Na2Mg5(PO4)4 [P-1, triclinic]
functional: DFT (r2SCAN)
cell volume per atom: 11.2 Å³/atom
observed: volume 11.21 Å³/atom (297 K, diffraction)

Mg2MnIr5B2 [P4/mbm, tetragonal], neutral Mn vacancy defect (Vac_Mn)
functional: DFT (r2SCAN)
total magnetic moment change ΔM upon vacancy formation: 3.77 Bohr magnetons

Cu2TiAl [Fm-3m], (110) surface
functional: DFT (r2SCAN)
work function Φ: 4.63 eV

ScAsTe [Pnma], (101) surface
functional: r2SCAN+rVV10
EA (semi-local DFT): 3.99 eV
depth of the valence band maximum below the vacuum level in semilocal DFT: 4.33 eV

Zr2AlSi [Amm2, orthorhombic], (111) surface, sites: 2
functional: RPA, on RPBE's structures
E_ads^RPA(CO): -1.46 eV

Cu2ZnSnTe3Se [Cm, monoclinic], (010) surface
functional: the study of adsorption in HSE06+D4 (starting from r2SCAN's structures)
adsorption energy ΔE_O calculated with HSE06+D4: 1.68 eV
adsorption energy ΔE_S calculated with HSE06+D4: 0.23 eV
HSE06-D4 adsorption energy of O relative to that of S: 1.444 eV

MoRhP [Pnma, orthorhombic], compare: mixture
functional: DFT (LDA)
V_0 (LDA): 13.11 Å³/atom
E_form calculated within the LDA: -0.706 eV atom⁻¹

Nb6OsAl [Pm-3], (221) surface
functional: DFT (r2SCAN)
work function Φ: 3.77 eV

Na4Ge2Te5 [P-1, triclinic]
functional: hybrid DFT (HSE06)
computed lowest direct bandgap: 1.75 eV
computed E_g (with SOC): 1.61 eV

Ag16Cu8P8TeS31 [P1]
functional: r2SCANh
computed band gap E_g: 2.06 eV

ErZnAsSe [P4/nmm]
functional: DFT (r2SCAN)
mass density: 6.74 g/cm3
E_hull (compound itself excluded from the hull): 144 meV per atom
DOS(E_F): 0.25 per eV per atom

Fe8Ga7BTe8O48 [P3, trigonal], (0001) surface
functional: DFT (r2SCAN)
remark: may be polar
surface energy: 1.17 J m⁻²